{"compound": "HgCd5S3Te3", "space_group": "Cm", "system": "+1.6% biaxial strain parallel to (001)", "method": "DFT (PBEsol)", "remark": "doubtful: the gap is so narrow that the bands may be inverted", "hole mass (harmonic mean over directions) [m_e]": 0.169}
{"compound": "In4Sc5Ge", "space_group": "P4/mmm", "method": "r2SCAN meta-GGA", "density [g/cm³]": 5.803, "mean distance to the nearest neighbour [Å]": 3.063, "lattice constant a [Å]": 3.209, "lattice constant c [Å]": 21.02, "mean distance from the Ge site to its 12 nearest neighbours [Å]": 3.005}
{"compound": "In5CuAu4", "space_group": "P3m1", "method": "r2SCAN meta-GGA", "density of states within about 0.2 eV of the Fermi level [states/eV per atom]": 0.310}
{"compound": "CSe2", "space_group": "Pbcn", "method": "HSE06+D3(BJ)", "computed band gap [eV]": 2.8}
{"compound": "hafnium silicate (HfSiO4)", "space_group": "Cmmm", "system": "+2.4% biaxial strain parallel to (010)", "method": "HSE06 hybrid DFT", "volume [Å³ per atom]": 10, "measured": "unstrained HfSiO4 (I41/amd): volume = 10.73 Å³/atom (diffraction)"}
{"compound": "TaSnTiS6", "space_group": "P3m1", "system": "uniaxial [11-20] strain of -1%", "method": "HSE06+D3(BJ)", "volume [Å³ per atom]": 19}
{"compound": "MgSn5Te6", "space_group": "C2/m", "method": "r2SCAN meta-GGA", "volume [Å³ per atom]": 31}
{"compound": "Cs2UO4", "space_group": "Cmmm", "method": "AM05", "computed band gap [eV]": 2.0}
{"compound": "In2Ag2Au", "space_group": "I4mm", "method": "DFT-LDA", "remark": "doubtful: the k-mesh, or the interpolation on it, may be too coarse", "density of states within about 0.2 eV of the Fermi level [states/eV per atom]": 0.267}
{"compound": "strontium hafnium sulfide (SrHfS3)", "space_group": "Cmcm", "method": "DFT (PBEsol)", "formation energy [eV per atom]": -1.8}
{"compound": "Sn2NiLa", "space_group": "Cmcm", "system": "+0.8% biaxial strain parallel to (001)", "method": "DFT (PBEsol)", "density of states within about 0.2 eV of the Fermi level [states/eV per atom]": 0.477, "energy relative to the unstrained cell [meV/atom]": 1.249, "mean in-plane stress, positive in tension [GPa]": 1.126}
{"compound": "C6H5I2N", "space_group": "P212121", "system": "+2% biaxial strain in the (010) plane, other dimensions held", "method": "HSE06+D3(BJ)", "mean electron effective mass [electron masses]": 1.79}
{"compound": "PtNiRh6", "space_group": "Cmmm", "method": "PBEsol+DMFT", "largest lasting moment of a d shell in the paramagnet [μB]": 0.329, "largest instantaneous moment of a d shell [μB]": 1.316, "mass enhancement of the quasiparticles": 1.388}
{"compound": "Ir4MoHf5", "space_group": "P4/mmm", "method": "r2SCAN meta-GGA", "density of states within about 0.2 eV of the Fermi level [states/eV per atom]": 0.569}
{"compound": "Sn2ScLiO6", "space_group": "R3", "method": "DFT (PBEsol)", "static dielectric constant": 14}
{"compound": "Ca2Al3GaTe8", "space_group": "C2", "method": "DFT-LDA", "remark": "doubtful: it includes the strain energy of another functional's geometry", "formation energy [eV per atom]": -0.7}
{"compound": "Sr2SBr2", "space_group": "R-3m", "method": "BEEF-vdW", "hole mass (harmonic mean over directions) [m_e]": 1.347, "shear modulus (Hill average) [GPa]": 8.46, "Young's modulus (Hill average) [GPa]": 21.77, "elastic constant C11 [GPa]": 45.08, "elastic constant C12 [GPa]": 12.27}
{"compound": "SiGe4C3", "space_group": "I-42m", "method": "vdW-DF", "volume [Å³ per atom]": 15}
{"compound": "HgAsP", "space_group": "I2_12_12_1", "method": "DFT (PBEsol)", "formation energy [eV per atom]": 0.1}
{"compound": "AuAg", "space_group": "R-3m", "method": "DFT (PBEsol)", "remark": "doubtful", "lattice constant c [Å]": 14.02}
{"compound": "Sc2TaC2", "space_group": "C2/c", "system": "-1% biaxial strain in the (001) plane", "method": "DFT (PBEsol)", "density of states within about 0.2 eV of the Fermi level [states/eV per atom]": 0.409, "energy relative to the unstrained cell [meV/atom]": 2.972, "mean in-plane stress, positive in tension [GPa]": -3.454}
{"compound": "Pb4HgS5", "space_group": "R-3m", "method": "MACE-MPA-0 (machine-learned potential)", "remark": "without LO-TO splitting", "highest zone-center phonon frequency [cm⁻¹]": 254}
{"compound": "Mo2TiSSe5", "space_group": "P3m1", "method": "rSCAN", "remark": "doubtful", "density of states within about 0.2 eV of the Fermi level [states/eV per atom]": 0.437}
{"compound": "tetragonal AuCsBr3 perovskite", "space_group": "I4/mmm", "system": "-1.6% biaxial strain parallel to (001)", "method": "MACE-MPA-0+D3(BJ) (machine-learned potential)", "energy relative to the unstrained cell [meV/atom]": 2.293, "mean in-plane stress, positive in tension [GPa]": -0.709}
{"compound": "BiRhSe", "space_group": "P2_13", "system": "+1% biaxial strain parallel to (111)", "method": "HSE06 hybrid DFT", "computed band gap [eV]": 0.6}
{"compound": "As2TeSeBr2", "space_group": "Pm", "system": "Pm chemical order, 46% hetero-pairs", "method": "rVV10", "volume [Å³ per atom]": 29}
{"compound": "Ca2SiSe4", "space_group": "Cmmm", "method": "HSE06 hybrid DFT", "computed smallest direct gap [eV]": 0.875, "median energy of the optical transitions [eV]": 6.228}
{"compound": "Co3V", "space_group": "Pm-3m", "system": "+1% biaxial strain parallel to (111)", "method": "DFT (PBEsol)", "volume [Å³ per atom]": 11, "measured": "unstrained Co3V (P6/mmm): volume = 11.21 Å³/atom (diffraction)"}
{"compound": "Al3Ti4", "space_group": "P6/mmm", "method": "EAM (force field)", "remark": "doubtful: it relaxed to a cell whose proportions differ from the given one's by over 8%", "volume [Å³ per atom]": 17}
{"compound": "Ga2CuHf", "space_group": "Cmcm", "system": "at p = 8 GPa", "method": "r2SCAN meta-GGA", "density of states within about 0.2 eV of the Fermi level [states/eV per atom]": 0.411}
{"compound": "Sn2MgAs2", "space_group": "R-3m", "method": "PET-MAD-S 1.6 (machine-learned potential)", "bulk modulus [GPa]": 44}
{"compound": "chromium monoboride (CrB)", "space_group": "P6_3/mmc", "method": "PBEsol+SOC", "density of states within about 0.2 eV of the Fermi level [states/eV per atom]": 0.685}